Computed values

DFT-PBEsol gives ordered Sr<sub>0.5</sub>Ba<sub>0.5</sub>TiO<sub>3</sub> (P4/mmm) a computed minimum direct band gap of 2.022 eV. Measurements on Sr0.5Ba0.5TiO3 (alloy, Pm-3m) find a smallest direct gap of 3.96 eV (film, optical transmittance).
DFT-PBEsol gives Sc<sub>3</sub>Y<sub>2</sub>N<sub>5</sub> (R-3m) an atomic volume of 12.4 Å³/atom.
DFT (r2SCAN) predicts that ordered Ta<sub>0.6</sub>Nb<sub>0.4</sub>N (Amm2) has a cell length a of 2.881 Å, a lattice constant b of 2.943 Å, a c-axis length of 25.50 Å, a ρ of 12.27 g cm⁻³, an average nearest-neighbor distance of 2.218 Å and a shortest Nb nearest-neighbour distance of 2.234 Å.
EAM (force field) gives FeCo<sub>2</sub>Ni (I4/mmm) a G<sub>VRH</sub> of 56.19 GPa, a VRH-averaged elastic modulus E of 151.1 GPa, a second-order elastic constant C<sub>11</sub> of 195.6 GPa, a second-order elastic constant C<sub>12</sub> of 140.1 GPa, a second-order elastic constant C<sub>13</sub> of 150.2 GPa and a second-order elastic constant C<sub>33</sub> of 183.6 GPa.
PET-OMat-S (machine-learned potential) predicts that TaCoAl4 (R-3m) has an atomic volume of 17.0 Å³/atom.
vdW-DF-cx gives In<sub>5</sub>GaP<sub>6</sub> (P-4m2) a computed minimum direct band gap of 0.607 eV.
DFT-PBE predicts that half-Heusler TiCoSb (F-43m) has a K<sub>0</sub> of 142 GPa.
DFT-PBEsol predicts that NiCu<sub>5</sub> (C2/m) has an electronic density of states near the Fermi level (within about 0.2 eV) of 0.417 states/eV per atom.
GFN1-xTB (tight binding) predicts that WS<sub>2</sub> (P6<sub>3</sub>/mmc) (+1.2% biaxial strain parallel to (0001)) has an atomic volume of 17.4 Å³/atom. As measured, unstrained WS2 (P63/mmc) has a volume of 17.68 Å³/atom (diffraction).
PBE+U gives Na<sub>2</sub>VTeO<sub>6</sub> (R3) a maximum atom-resolved spin moment of 1.000 μB.
DFT-PBEsol gives ordered SrZr<sub>0.5</sub>Ti<sub>0.5</sub>O<sub>3</sub> (Amm2) a cell length a of 7.941 Å, a lattice constant b of 5.730 Å, a c-axis length of 5.792 Å, a ρ of 5.171 g cm⁻³ and an average nearest-neighbor distance of 2.063 Å.
PBE+D3(BJ) gives CdHg3I8 (P-42m) a direction-averaged hole mass m<sub>h</sub> (harmonic mean) of 0.484 m0.
rev-vdW-DF2 predicts that L12 Pd<sub>3</sub>Sn ([111] axis strained uniaxially by -0.5%) has a frequency of the lowest Γ-point optical mode (negative values denote imaginary frequencies) of 107.4 cm-1.
PET-OMat-S (machine-learned potential) gives SiZrO4 (I-4m2) an atomic volume of 11.7 Å³/atom. In the lab, SiZrO4 (I41/amd) shows a volume of 10.90 Å³/atom (diffraction).
WC gives ordered Hf<sub>0.6</sub>Zr<sub>0.4</sub>N (R-3m) (-1% biaxial strain parallel to (0001)) an electronic density of states near the Fermi level (within about 0.2 eV) of 0.331 states/eV per atom.
DFT (LDA) gives ordered Ba<sub>0.5</sub>Sr<sub>0.5</sub>ZrO<sub>3</sub> (Pmm2) a formation energy of -3.68 eV/atom.
DFT-PBEsol gives Al<sub>3</sub>P<sub>2</sub>As (Imm2) (remark: doubtful: it includes the strain energy of another functional's geometry) an E − E(Pmn21 ordering) of -0.884 meV atom⁻¹.
DFT (r2SCAN) predicts that ordered Sn<sub>0.25</sub>Si<sub>1.25</sub>Ge<sub>0.5</sub>C (P3m1) (+1.5% biaxial strain parallel to (10-10)) has an electronic density of states near the Fermi level (within about 0.4 eV) of 0.136 states/eV per atom, a total energy per atom referenced to zero strain of 5.895 meV atom⁻¹ and a mean in-plane stress σ<sub>∥</sub> (positive = tensile) of 4.490 GPa.
DFT-PBE gives Cd3HgS2Se2 (Pm) a cell length a of 7.028 Å, a lattice constant b of 4.306 Å, a c-axis length of 7.448 Å, a ρ of 5.598 g cm⁻³, an average nearest-neighbor distance of 2.604 Å and a lattice angle β of the conventional cell of 90.00 deg.
EAM (force field) gives AlCu (Pmmn) (+3.6% equibiaxial strain in (010), other strain components zero) (remark: doubtful: it relaxed to a cell whose proportions differ from the given one's by over 8%) a total energy per atom referenced to zero strain of 24.46 meV atom⁻¹ and a mean in-plane stress σ<sub>∥</sub> (positive = tensile) of 7.263 GPa.
HSE06@PBE predicts that Li<sub>2</sub>TaPO<sub>6</sub> (P4/m) (4 GPa) has a computed minimum direct band gap of 4.741 eV.
DFT (r2SCAN) predicts that Mg<sub>2</sub>ZnO<sub>3</sub> (P3m1) (ordered, space group P3m1, 33% unlike pairs) has a computed E<sub>gap</sub> of 2.54 eV.
DFT-PBE predicts that TaVO<sub>5</sub> (Pm) (5 GPa) has a direction-averaged hole mass m<sub>h</sub> (harmonic mean) of 1.803 m0.
DFT (LDA) predicts that t-ZrO<sub>2</sub> has an atomic volume of 10.8 Å³/atom. In the lab, ZrO2 (P42/nmc) shows a volume of 11.13 Å³/atom (diffraction).